Calculated properties

compound & space group & system & theory & remark & result & expt. \\
\hline
CuPt-ordered Ga2PAs & R3m & - & WC & - & V/N 22 Å³ per atom & - \\
CaAl2Pb2 & P-3m1 & - & PBEsol & - & V/N 27 Å³ per atom & - \\
Pd & Fm-3m & - & r2SCAN & - & V/N 15 Å³ per atom & volume = 14.71 Å³/atom (diffraction) \\
Cs₂AgBiBr₆ & Fm3̄m, No. 225 & - & PBE & - & computed Eg^dir 2.300 eV & Cs2AgBiBr6 (Fm-3m): smallest direct gap = 2.5 eV (film, optical absorption) \\
ordered Ga₂Se₁.₅Te₁.₅ & C2, No. 5 & in the Sb₄Se₃Te₃ lattice & PBEsol & - & mean nearest-neighbor separation 2.458 Å; avg. 1NN shell distance (Ga site) 2.542 Å & - \\
ThSbTe & P4/nmm & - & optB88-vdW & - & average DOS within approximately ±0.2 eV of the Fermi level 0.496 states/eV per atom & - \\
GeS₂ & I4̄2d, No. 122 & - & HSE06@PBE & - & computed Eg^dir 3.603 eV & - \\
SnTiSi₂O₈ & I4̄m2, No. 119 & - & PBEsol & - & elastic constant C13 155.2 GPa; elastic constant C33 450.0 GPa; elastic constant C44 89.26 GPa; Poisson's ratio (Hill) 0.309; polycrystalline P-wave velocity 8.583 km s⁻¹; polycrystalline transverse sound velocity 4.513 km s⁻¹ & - \\
Zr3GeO8 & I-42m & +1.6% biaxial strain in the (001) plane, other dimensions held & PBE & - & total energy per atom referenced to zero strain 8.650 meV atom⁻¹; mean biaxial stress (tension positive) 7.923 GPa & - \\
Hf₂W₂N₅ & C2/m, No. 12 & (001) biaxial strain, ε = +1.5% & PET-OMat-S (machine-learned potential) & - & V/N 12 Å³ per atom & - \\
ordered In₀.₅Sc₀.₅N & P3m1, No. 156 & P3m1-type order, 12% pairs of dissimilar atoms & PET-MAD-S 1.6 (machine-learned potential) & - & V/N 15 Å³ per atom & - \\
AgHgAsS₃ & Cc, No. 9 & - & SevenNet-0 (machine-learned potential) & - & V/N 24 Å³ per atom & volume = 21.86 Å³/atom (diffraction) \\
Ag₃In₄ & I4/mmm, No. 139 & - & PBE+D3(BJ) & - & average DOS within approximately ±0.2 eV of the Fermi level 0.319 states/eV per atom & - \\
cubic RbFeF₃ & - & - & PBEsol & not the ground state & highest spin moment of any atom 3.545 μB & ordered moment = 4.6 μB (for Fe) \\
Pt & - & - & LAK & - & average DOS within approximately ±0.2 eV of the Fermi level 1.852 states/eV per atom; average Fermi velocity 4.066 10⁵ m/s; Voigt–Reuss–Hill shear modulus 28.04 GPa; Hill-averaged Young's modulus 80.53 GPa; elastic constant C11 245.4 GPa; elastic constant C12 191.8 GPa & shear modulus = 61 GPa (polycrystal, 291 K, pure, cast), Young's modulus = 166 GPa (fcc), C11 = 346.7 GPa (single crystal, 300 K), C12 = 250.7 GPa (cubic, single crystal) \\
CoZnOS & P3m1, No. 156 & (0001) biaxial strain, ε = +1.2% & MACE-MPA-0 (machine-learned potential) & - & total energy per atom referenced to zero strain 1.389 meV atom⁻¹; mean biaxial stress (tension positive) 1.140 GPa & - \\
Zn3GaAlO6 & R3m & - & SevenNet-0 (machine-learned potential) & - & lowest zone-center optical phonon frequency (negative if imaginary) 60.23 cm^-1 & - \\
Bi₂O₂Te & R3m, No. 160 & at 4 gigapascals & rev-vdW-DF2 & - & lattice parameter a 3.825 Å; unit cell dimension c 23.70 Å; ρ 9.582 g/cc; mean nearest-neighbor separation 2.548 Å; minimum first-shell coordination distance d_min of Te 2.955 Å; distance from tellurium to the furthest atom in its first coordination sphere 2.955 Å & - \\
AuMn & Pm-3m & - & MS2 & not the ground state & DOS at EF 0.459 states/eV per atom; average Fermi velocity 8.486 10⁵ m/s; spin polarization near the Fermi level -35.69 %; highest spin moment of any atom 4.095 μB & AuMn (body-centred tetragonal, c/a < 1, P4/mmm): ordered moment = 4.2 μB (for Mn) \\
ordered Si₀.₅Ge₀.₅ & Pmma, No. 51 & (100) biaxial strain, ε = -1.2% & MACE-MPA-0 (machine-learned potential) & - & total energy per atom referenced to zero strain 3.293 meV atom⁻¹; mean biaxial stress (tension positive) -2.050 GPa & - \\
MnP-type NiGe & - & - & PBEsol & - & lattice parameter a 5.319 Å; b 3.443 Å; unit cell dimension c 5.733 Å; ρ 8.308 g/cc; mean nearest-neighbor separation 2.324 Å; minimum first-shell coordination distance d_min of Ge 2.324 Å & a = 5.381, b = 3.428, c = 5.811 Å (diffraction, on the paper's own axes) \\
Ge₃SSe₅ & P3m1, No. 156 & - & rev-vdW-DF2 & - & enthalpy of formation -0.2 eV atom⁻¹ & - \\
PbTiCl6 & R3 & - & PBE+D3(BJ) & without LO-TO splitting & maximum zone-center phonon frequency (no LO-TO splitting) 313 cm^-1 & - \\
Cr₃CN₂ & P3̄m1, No. 164 & - & MACE-MPA-0 (machine-learned potential) & - & enthalpy of formation -0.3 eV atom⁻¹ & - \\
Sn₂CGe & P6̄m2, No. 187 & - & LDA & doubtful: the k-mesh, or the interpolation on it, may be too coarse & average Fermi velocity 5.146 10⁵ m/s & - \\
ordered In₀.₂Ga₀.₈P₀.₆As₀.₄ & R3m, No. 160 & (101̄0) biaxial strain, ε = +1% & GFN1-xTB (tight binding) & - & V/N 24 Å³ per atom & - \\
InAlO3 & Pm-3m & - & revTPSS & - & average DOS within approximately ±0.2 eV of the Fermi level 0.233 states/eV per atom & - \\
GaAl₂N₃ & C222, No. 21 & at 5 gigapascals & LAK & - & conduction-band effective mass 0.39 m_e & - \\
NbTiC₂ & R3̄m, No. 166 & - & PBE & - & average DOS within approximately ±0.2 eV of the Fermi level 0.323 states/eV per atom; average Fermi velocity 6.042 10⁵ m/s & - \\
YMoSi & P4/nmm & on the lattice of YMnSi & PBEsol & - & average DOS within approximately ±0.2 eV of the Fermi level 0.888 states/eV per atom & - \\
CuGaS₂ & R3̄m, No. 166 & - & SevenNet-l3i5 (machine-learned potential) & - & elastic constant C11 130.2 GPa; elastic constant C12 77.38 GPa; elastic constant C13 64.36 GPa; elastic constant C33 142.2 GPa; elastic constant C44 -26.13 GPa & - \\
RbLuSe₂ & R3̄m, No. 166 & under +4.5% shear between [112̄0] and [11̄00] & revPBE+D3 & without LO-TO splitting & maximum zone-center phonon frequency (no LO-TO splitting) 177 cm^-1 & - \\